Computed values

Compound & Space group & System & Theory & Remark & Result & observed \\
\hline
CaZnF4 & I41/a & - & HSE06 & - & calculated direct band gap 7.76 eV & - \\
YSb$_3$Se$_6$ & P2$_1$/m & - & r2SCAN+rVV10 & - & E$_{form}$ -0.72 eV per atom & - \\
MnPtO$_4$ & I4$_1$md & - & r2SCAN & - & density 8.65 g/cm^3; decomposition energy (negative if stable) 21 meV/atom; cohesive energy per atom 4.65 eV per atom & - \\
tetragonal chalcocite (cuprous sulfide) & - & temperature: 150 & r2SCAN & - & max. principal κ$_L$ (150 K, BTE, r2SCAN) 2.37 W/mK; Tr(κ$_L$)/3 of the isotopically pure material at 150 K (BTE, r2SCAN functional) 2.15 W/mK; 4-phonon to total scattering rate ratio for heat-carrying modes (phonon BTE, r2SCAN, 150 K) 10.1 %; κ-weighted median phonon MFP (r2SCAN, BTE, 150 K) 27.3 nm; a-axis lattice thermal conductivity at 150 K (r2SCAN, phonon BTE) 2.37 W/mK; phonon thermal conductivity along b at 150 K from r²SCAN Boltzmann transport calculations 2.37 W/mK & - \\
half-Heusler LiGaSi & - & - & AMSET without the carriers' screening of phonons (r2SCAN's bands fitted to HSE06's, with spin-orbit coupling) & - & relative contribution of polar optical phonons to electron scattering in the pure crystal at 600 K 67 %; ratio of the maximum n-type power factor along the best axis to the worst-axis power factor at the same carrier concentration (AMSET, 600 K) 1.0; (S²σ)_max along the best-performing axis (n-type, T = 600 K, AMSET) 76.6 μW/(cm K²); σ (AMSET, n$_e$ = 10¹⁹ cm⁻³, T = 600 K) 299 S/cm; electron drift mobility μ computed using AMSET at a carrier density of 10¹⁹ cm⁻³ and 600 K 187 cm²/Vs & - \\
NiSbO$_4$ & I4$_1$md & - & r2SCAN & - & T$_{vis}$ (daylight, 10 nm thick film) 80 %; Q$_{LSP}$ (−ε′/ε″) at 633 nm 0.00; reflectance at 633 nm 9 %; reflectance contrast between polarisations at 633 nm 11 points; imaginary part of the interband dielectric function averaged over 800–2500 nm 11.0; ⟨σ$_{abs}$⟩/V over the 700–1350 nm band for a small sphere in H₂O 15.1 μm² per μm³ & - \\
GaVO4 & I-4 & - & r2SCAN+rVV10 & - & E$_{form}$ -2.29 eV per atom & - \\
TaV$_2$O$_6$ & P1 & - & r2SCAN+U & - & density 6.12 g/cm^3; decomposition energy (negative if stable) 87 meV/atom & - \\
Ca2Ni2Cu & Cmce & (131) surface, no spin & r2SCAN+rVV10 & - & WF 3.25 eV & - \\
CdIn2GeN4 & I-42m & - & r2SCAN's bands fitted to HSE06's (with spin-orbit coupling) & - & E$_g$ of the adopted band structure in HSE06 with spin-orbit interaction 1.30 eV & - \\
Cs$_2$TeS$_2$ & Cmc2$_1$ & - & r2SCAN, of the electrons alone, at long wavelengths & - & birefringence δ 0.427; refr. index 2.172 & - \\
Ti$_5$Ga$_3$O & P6$_3$/mcm & - & r2SCAN & the magnetic order is undecided & magnetic moment per atom 0.00 μB/atom & - \\
BiTa$_2$O$_6$F & Imma & - & HSE06 & - & n-type Fermi surface complexity factor N$_v$*K* from HSE06 0.9; HSE06 electron effective mass along the lightest direction 0.62 m_e; largest principal electron effective mass (HSE06) 1.39 m_e; minimum same-k energy spacing from the lowest conduction band to the next near the conduction band minimum in HSE06 0.38 eV; assured HSE06 conduction-band complexity factor 0.9; assured electron DOS mass m$_{de}$ calculated with the HSE06 hybrid functional 0.79 m_e & - \\
MgZn$_3$Se$_4$ & P$\bar{4}$3m & - & r2SCAN & - & clamped-ion permittivity ε$_∞$ computed with the r2SCAN functional 5.77 & - \\
inverse spinel zinc orthostannate & Imma & - & r2SCAN & - & E$_{form}$ -1.72 eV per atom & - \\
Ca2PI & R-3m & - & r2SCAN & - & density 3.33 g/cm^3; decomposition energy (negative if stable) -61 meV/atom; cohesive energy per atom 3.85 eV per atom & - \\
MoTbO4F & P21/c, #14 & - & HSE06 & - & average volume per atom 14.2 Å³/atom & - \\
Ti2TaSn & Cmcm & - & r2SCAN & - & modulus of rigidity 64 GPa; Young's modulus 168 GPa & - \\
Hg$_2$GeSiP$_4$ & I$\bar{4}$ & - & TASK & - & calculated smallest vertical gap minus fundamental gap at the TASK level 0.16 eV & - \\
MnGa4O8 & C2/m & - & harmonic phonons in HSE06 (as a correction to r2SCAN's, with PBEsol+U's Born charges) & - & HSE06 rms displacement of Ga along one axis at 298 K 0.062 Å; Ga phonon band center from HSE06 247 cm⁻¹ & - \\
HfZn$_2$Ga & P4/mmm & - & r2SCAN+rVV10, from the optical spectrum & - & ω$_p$,intra 5.42 eV & - \\
Rb$_2$InTe$_2$ & P2$_1$/c & - & r2SCAN+rVV10 & - & density 4.08 g/cm^3; decomposition energy (negative if stable) 49 meV/atom; cohesive energy per atom 2.81 eV per atom & - \\
inverse perovskite Er$_3$InN & - & - & PBEsol & - & average volume per atom 20.7 Å³/atom & volume 21.25 Å³/atom (diffraction) \\
Sc$_4$Co$_3$Ru & P4/mmm & - & r2SCAN & - & density 6.03 g/cm^3; decomposition energy (negative if stable) 4 meV/atom; cohesive energy per atom 4.93 eV per atom; total DOS at the Fermi energy 0.36 per eV per atom & - \\
BiMnO3 & C2/c & - & Boltzmann equation in r2SCAN+U & - & proportion of κ$_{lat}$ carried by intermode tunnelling at 300 K calculated with r2SCAN+U 20.76 %; mean relative phonon linewidth at 300 K (r2SCAN+U) 3.5 % & - \\
Y$_2$Ir$_2$Sn & C2/c & - & r2SCAN & - & average volume per atom 21.6 Å³/atom & - \\
Y$_5$Al$_2$O$_2$ & Imma & - & r2SCAN & - & density 4.29 g/cm^3; decomposition energy (negative if stable) 99 meV/atom; cohesive energy per atom 5.28 eV per atom; total DOS at the Fermi energy 0.47 per eV per atom & - \\
Ruddlesden-Popper Ba$_2$ZrO$_4$ & I4/mmm & - & r2SCAN & - & κ$_{lat}$ along the highest-conductivity axis (T = 300 K, r²SCAN) 3.92 W/mK & - \\
(101)-oriented Ag$_2$TeI$_4$ surface & I4/m & - & r2SCAN+rVV10 & - & surface energy γ 0.21 J/m² & - \\
ZrGeTe$_4$ & Cmc2$_1$ & - & strained cells' stresses (r2SCAN+rVV10) & - & longitudinal (P-wave) modulus fed into AMSET 55 GPa & - \\
Fe$_6$Ga$_2$C & P4/mmm & - & r2SCAN & - & principal plasma energy ratio ħω_p,mid/ħω_p,max 1; solar absorptance of a flat surface 46 %; T$_{vis}$ (daylight, 10 nm thick film) 25 %; Q$_{LSP}$ (−ε′/ε″) at 633 nm 0.00; reflectance at 633 nm 53 %; reflectance contrast between polarisations at 633 nm 3 points & - \\
Ba$_3$Ca$_3$Sb$_2$N$_2$ & P6$_3$/mmc & - & a photodiode's simulation (drift-diffusion, with HSE06's gap and carriers and r2SCAN+rVV10's spectrum) & for evenly absorbed light, since the calculation absorbs none & photodiode 3 dB bandwidth 2.90 GHz; J$_{sat}$ 1291.9 A/cm² & - \\